First-principles data

Crystal  Space group  experimental value  Functional  Volume [Å³/atom]
PdSn3  #64  volume = 22.60 Å³/atom (diffraction)  DFT-r2SCAN  23.0
NiGeSb  Pbca  -  r²SCAN+rVV10  17.6
AsC54Ti26Zr27  #2  -  DFT-r2SCAN  11.6
BaF6Hf  #67  -  DFT-r2SCAN  14.8